Computed values

In experiments on PdPb2 (I4/mcm), the volume is 22.95 Å³/atom (diffraction). Calculations on PdPb₂ (I4/mcm) with PBE yield a mean atomic volume of 24.4 Å³/atom.
Calculations on Cd₃CoSe₃S (Amm2) with PET-OMat-S (machine-learned potential) yield a mean atomic volume of 26.6 Å³/atom.
With LDA, we obtain for GaAlO3 (R3) a mean atomic volume of 9.3 Å³/atom.
Calculations on In₂Ga₂SSe₃ (Cm) with PBE+D3(BJ) yield a mean atomic volume of 25.9 Å³/atom.